formula  symmetry  case  method  remark  result  experiment
Ti2As  P31m, #157  molybdenum dopant on a titanium site (11-fold site), 1 out of 18  r2SCAN+D3(BJ)+SOC  doubtful: it includes the strain energy of another functional's geometry  substitution energy 1.5 eV  -
ZrPd2Au  I4/mmm, #139  silver dopant on a palladium site, 1 out of 16  DFT-LDA  doubtful: it includes the strain energy of another functional's geometry  substitution energy 1.1 eV  -
PdFeTe2  P-3m1  (11-20) surface, 8.0 Å film  r²SCAN  -  work function 4.9 eV  -
TiPdGe  P31m, #157  -  mBEEF  -  density of states within about 0.4 eV of the Fermi level 0.581 states/eV per atom  -
(10-10) LiAuH2 surface  R-3m, #166  slab thickness = 9.1 Å  sX-LDA  -  ionization energy 5.0 eV  -
ordered Rb0.8K0.2I  Immm, #71  neutral iodine vacancy defect (site 1 of 3), 30-atom cell, μ_i = μ_i(pure element)  HSE  doubtful: it includes the strain energy of another functional's geometry  formation energy 3.8 eV  -
WSnS4  Cm, #8  niobium dopant on a tungsten site, 1 out of 6  HSE  -  density of states within about 0.4 eV of the Fermi level 0.213 states/eV per atom  -
(100) CsCu5Se3 surface  Pmma, #51  slab thickness = 9.9 Å  HSE  -  computed smallest direct gap 1.150 eV  bulk CsCu5Se3 (Pmma): band gap 1.4 eV (optical absorption)
Nb2VWC3  R3m  neutral Nb vacancy (3-fold site), 28-atom cell  HSE03  -  density of states within about 0.4 eV of the Fermi level 0.406 states/eV per atom  -
CaC6  R-3m  (10-10) surface, 5.0 Å film  HSEsol  doubtful  density of states within about 0.2 eV of the Fermi level 0.216 states/eV per atom  -
chalcopyrite CuBSe2  -  hafnium dopant on a copper site, 1 out of 8  r²SCAN  -  lattice constant a 5.349 Å; lattice constant c 9.707 Å; mean distance from the doped site to its 4 nearest neighbours 2.512 Å; change in volume per atom 2.674 %  -
ordered In0.5Ga0.5P0.5As0.5  Pmm2, #25  -  PET-OMAD-S (machine-learned potential)  -  volume 24 Å³ per atom  -
BaTiO3  C2221  P substituting for O (site 3 of 5), 1 in 18  optPBE-vdW  doubtful: it includes the strain energy of another functional's geometry  substitution energy 6.7 eV  -
(11-20) NaSmTe2 surface  R-3m, #166  slab thickness = 4.5 Å  HSE  -  magnetic moment 1.2 μB per atom  -
(101) Ti5Rh4Pd surface  P4/mmm, #123  slab thickness = 11.5 Å  HSE  doubtful: it includes the strain energy of another functional's geometry  surface energy 2.1 J/m²  -
(100) MgAuZn2 surface  I-4m2, #119  slab thickness = 6.1 Å  r2SCAN+SOC  doubtful: it includes the strain energy of another functional's geometry  surface energy 1.0 J/m²  -
(110) CsCl-type GdAl surface  -  slab thickness = 7.6 Å  GGA-PBEsol  -  mean distance to the nearest neighbour 3.100 Å; distance between the film's outermost nuclei 5.197 Å; shortest distance between two atoms 3.096 Å  -
ordered InAs0.875Sb0.125  R3, #146  nitrogen dopant on an arsenic site (site 2 of 3), 1 out of 14  HSE  -  substitution energy 1.9 eV  -
Rh5Ge7  I4mm  neutral Rh vacancy (5-fold site), 36-atom cell, Ge-rich  optB88-vdW  doubtful: it includes the strain energy of another functional's geometry  formation energy 1.5 eV  -
Eu3GaO6  Cmc2_1, #36  neutral oxygen vacancy defect (site 4 of 4), 40-atom supercell  GGA-PBEsol  -  mean outward shift of the defect site's first shell of neighbours 0.186 Å; largest shift of a host atom 0.232 Å  -
BaSi4O9  P-6c2, #188  platinum dopant on a silicon site (6-fold site), 1 out of 8  r²SCAN  -  substitution energy 7.4 eV  -
MnFe5  P6/mmm  -  r²SCAN  -  computed band gap 0.0 eV  -
LiNbO2  P6_3/mmc, #194  gold dopant on a lithium site, 1 out of 8  DFT-LDA  doubtful: it includes the strain energy of another functional's geometry  substitution energy 7.2 eV  -
scheelite-type YVO4  I4_1/a, #88  -  r2SCAN+rVV10  -  volume 12 Å³ per atom  YVO4 (I41/amd): volume 13.28 Å³/atom (diffraction)
(110) Mo4Rh5Zn surface  P4/mmm, #123  slab thickness = 7.7 Å  HSE  -  computed band gap 0.0 eV  -
Ta8Co  I4/mmm, #139  -  PET-OMat-S (machine-learned potential)  -  volume 17 Å³ per atom  -
SrBiSe2F  -  germanium dopant on a bismuth site in a sheet, 1 out of 4  r²SCAN  doubtful  net spin moment of the cell 0.125 μB; largest spin moment on one atom 0.028 μB  -
Mg2C3  C2/m, #12  lithium dopant on a magnesium site, 1 out of 24  HSE  -  computed widest gap near the Fermi level 1.974 eV; computed gap between filled and empty levels 0.000 eV  -
ordered CuAlS0.5Te1.5  C2, #5  chlorine dopant on a sulfur site, 1 out of 4  MACE-MPA-0 (machine-learned potential)  -  substitution energy 0.5 eV  -
ordered NbS0.5Se1.5  P-6m2, #187  neutral sulfur-on-selenium antisite (site 3 of 3), 36-atom supercell  HSEsol  -  density of states within about 0.4 eV of the Fermi level 0.617 states/eV per atom  -
Nb2ZnAl3  P6_3/mmc, #194  nickel dopant on a zinc site, 1 out of 6  MS1  doubtful: it includes the strain energy of another functional's geometry  substitution energy -1.5 eV  -
Ag4Zn2Al  Cmmm  Sn substituting for Al, 1 in 4  GGA-PBEsol  -  density of states within about 0.4 eV of the Fermi level 0.279 states/eV per atom  -